Within r²SCAN and r²SCAN+rVV10, CaMgTe2 (R-3m) is found to have an optical dielectric constant of 6.60, an ionic permittivity of 8.35, an index of refraction of 2.57, a double refraction of 0.009, a reflectivity below the band gap of 0.193 and an electronic polarizability of 18.0 Å³ per formula unit.
NbSnF₆ (C2/m) was studied in r²SCAN and HSE06 (remark: has imaginary modes), where its optical dielectric constant equals 2.48, its ionic permittivity equals 21.9, its index of refraction equals 1.58, its double refraction equals 0.031, its reflectivity below the band gap equals 0.050 and its electronic polarizability equals 12.0 Å³ per formula unit.
Within HSE06, MgCs₃H₅ (I4/mcm) is found to have an optical dielectric constant of 2.89, an index of refraction of 1.70, a double refraction of 0.008, a reflectivity below the band gap of 0.067 and an electronic polarizability of 20.4 Å³ per formula unit.
Within HSE06, rhombohedral cadmium uranate is found to have an optical dielectric constant of 5.48, an index of refraction of 2.34, a double refraction of 0.079, a reflectivity below the band gap of 0.161 and an electronic polarizability of 10.8 Å³ per formula unit.
barium tetragermanate (BaGe₄O₉) (P321) was studied in HSE06, where its optical dielectric constant equals 3.12, its index of refraction equals 1.77, its double refraction equals 0.019, its reflectivity below the band gap equals 0.077 and its electronic polarizability equals 18.4 Å³ per formula unit. When it is measured, the refractive index is 1.783 (at 589 nm, along c, polarizing microscope).
Within HSE06, FeCuSr₂O₃S (P4/nmm) is found to have an optical dielectric constant of 4.95, an index of refraction of 2.23, a double refraction of 0.119, a reflectivity below the band gap of 0.144 and an electronic polarizability of 16.1 Å³ per formula unit.
Within r2SCAN, AlLaTeO₆ (P3̄1c) is found to have an optical dielectric constant of 3.53, an ionic permittivity of 10.1, an index of refraction of 1.88, a double refraction of 0.018, a reflectivity below the band gap of 0.093 and an electronic polarizability of 12.7 Å³ per formula unit.
Ta₂NdRbO₇ (P4/mmm) was studied in r2SCAN (remark: has imaginary modes), where its optical dielectric constant equals 3.83, its index of refraction equals 1.96, its double refraction equals 0.137, its reflectivity below the band gap equals 0.105, its electronic polarizability equals 19.4 Å³ per formula unit and its wavenumber of the highest-lying longitudinal polar phonon equals 920 1/cm.
orthorhombic lanthanum titanium trioxide (Pnma) was studied in PBEsol+U, where its optical dielectric constant equals 5.54, its ionic permittivity equals 18.1, its index of refraction equals 2.35, its double refraction equals 0.035, its reflectivity below the band gap equals 0.163 and its electronic polarizability equals 9.01 Å³ per formula unit.
Within HSE06, Ba4In6O13 (Iba2) is found to have an optical dielectric constant of 4.04, an index of refraction of 2.01, a double refraction of 0.047, a reflectivity below the band gap of 0.113 and an electronic polarizability of 43.6 Å³ per formula unit.
ZnMg₃O₄ (Cmmm) was studied in HSE06, where its optical dielectric constant equals 3.28, its index of refraction equals 1.81, its double refraction equals 0.005, its reflectivity below the band gap equals 0.083 and its electronic polarizability equals 7.74 Å³ per formula unit.
Ce2SeF4 (R-3m) was studied in HSE06, where its optical dielectric constant equals 4.05, its index of refraction equals 2.01, its double refraction equals 0.085, its reflectivity below the band gap equals 0.113 and its electronic polarizability equals 13.8 Å³ per formula unit.
Within HSE06, V₂SnBaO₈ (C2/m) is found to have an optical dielectric constant of 3.30, an index of refraction of 1.82, a double refraction of 0.065, a reflectivity below the band gap of 0.084 and an electronic polarizability of 19.7 Å³ per formula unit.
PtTe₂F (C2/m) was studied in r²SCAN and r²SCAN+rVV10, where its optical dielectric constant equals 17.3, its ionic permittivity equals 6.54, its index of refraction equals 4.15, its double refraction equals 2.128, its reflectivity below the band gap equals 0.375 and its electronic polarizability equals 18.2 Å³ per formula unit.
Within HSE06, Sr3Al2WO9 (P-3m1) is found to have an optical dielectric constant of 3.98, an index of refraction of 2.00, a double refraction of 0.001, a reflectivity below the band gap of 0.110 and an electronic polarizability of 20.3 Å³ per formula unit.
Within HSE06, Ba₄OSe₃ (Pmm2) is found to have an optical dielectric constant of 4.46, an index of refraction of 2.11, a double refraction of 0.004, a reflectivity below the band gap of 0.128 and an electronic polarizability of 33.7 Å³ per formula unit.
TaCu₃Te₃Se (R3m) was studied in r²SCAN and r²SCAN+rVV10, where its optical dielectric constant equals 8.34, its ionic permittivity equals 0.29, its index of refraction equals 2.89, its double refraction equals 0.086, its reflectivity below the band gap equals 0.236 and its electronic polarizability equals 33.7 Å³ per formula unit.
Within HSE06, WDyO₄Br (P1̄) is found to have an optical dielectric constant of 3.48, an index of refraction of 1.87, a double refraction of 0.091, a reflectivity below the band gap of 0.091 and an electronic polarizability of 13.5 Å³ per formula unit.
Within r²SCAN and r²SCAN+rVV10, C₂H₅CdN₃O₅S (P1̄) is found to have an optical dielectric constant of 2.49, an ionic permittivity of 2.79, an index of refraction of 1.58, a double refraction of 0.125, a reflectivity below the band gap of 0.050 and an electronic polarizability of 14.8 Å³ per formula unit.
Within r2SCAN, SrZnC₂N₄ (Cmcm) (remark: has imaginary modes) is found to have an optical dielectric constant of 3.38, an index of refraction of 1.84, a double refraction of 0.524, a reflectivity below the band gap of 0.087, an electronic polarizability of 12.1 Å³ per formula unit and a wavenumber of the highest-lying longitudinal polar phonon of 2247 1/cm.
Within HSE06, alpha-copper(II) orthovanadate is found to have an optical dielectric constant of 4.37, an index of refraction of 2.09, a double refraction of 0.257, a reflectivity below the band gap of 0.124 and an electronic polarizability of 19.6 Å³ per formula unit.
Within HSE06, TmTaO4 (P2/c) is found to have an optical dielectric constant of 4.12, an index of refraction of 2.03, a double refraction of 0.077, a reflectivity below the band gap of 0.115 and an electronic polarizability of 8.64 Å³ per formula unit.
Within r2SCAN, lithium yttrium polyphosphate (LiYP₄O₁₂) (C2/c) is found to have an optical dielectric constant of 2.60, an ionic permittivity of 3.67, an index of refraction of 1.61, a double refraction of 0.020, a reflectivity below the band gap of 0.055 and an electronic polarizability of 18.4 Å³ per formula unit.
Within r²SCAN+U and HSE06, Ba2U2O7 (Imma) is found to have an optical dielectric constant of 3.95, an ionic permittivity of 15.1, an index of refraction of 1.99, a double refraction of 0.008, a reflectivity below the band gap of 0.109 and an electronic polarizability of 22.6 Å³ per formula unit.